Computed values

compound, space group, system, theory, remark, calculated bandgap [eV], measured
TiTaN2, P3m1, on the lattice of TiWN2, LDA, -, 0.00, -
Hf2CO, R-3m, -, GGA-PBE, -, 0.00, -
MgZn2-type ScRu2, -, +1.5% biaxial strain parallel to (10-10), r²SCAN, -, 0.00, "unstrained ScRu2 (C14, P63/mmc): band gap 0 eV (a metal, no gap)"
ZrTa3AlC5, R3m, -, LAK, -, 0.00, -
ordered MoS0.5Se1.5, P3m1, +0.75% biaxial strain parallel to (0001), GFN1-xTB (tight binding), doubtful: it relaxed to a cell whose proportions differ from the given one's by over 8%, 0.71, -
MoSSe, P-6m2, external pressure of 2 GPa, GW (G₀W₀@PBE), -, 0.92, "MoSSe (Janus 1H monolayer, P3m1): optical gap 1.75 eV (monolayer, 77 K, photoluminescence)"
ordered Si1.5Ge1.5N4, Pm, -, GGA-PBE, -, 3.08, -
trigonal Te, P3221, -, revPBE, -, 0.23, band gap 0.34 eV (hexagonal)
Ba2ScTaO6, P4/mmm, -, r2SCAN0, -, 3.27, "Ba2ScTaO6 (Fm-3m): band gap 4.66 eV (powder, diffuse reflectance)"
HfSiO4, Cmmm, -, HSE, -, 3.56, HfSiO4 (amorphous): band gap 6.0 eV
Hf5SiN8, F-43m, -, HSE06@PBE, -, 2.22, -
AlN, Fm-3m, -, HSEsol, -, 5.96, "AlN (adamantine, P63mc): band gap 6.2 eV (300 K)"
ordered Sn0.375Si0.625, C2/c, -, PW91, -, 0.49, -
MoNb2CN2, P-6m2, -, GGA-PBE, -, 0.00, -
MoVTe4, P-6m2, -0.75% biaxial strain in the (0001) plane, GGA-PBEsol, -, 0.00, -
K6SiTe, Pmmm, -, GGA-PBEsol, -, 0.00, -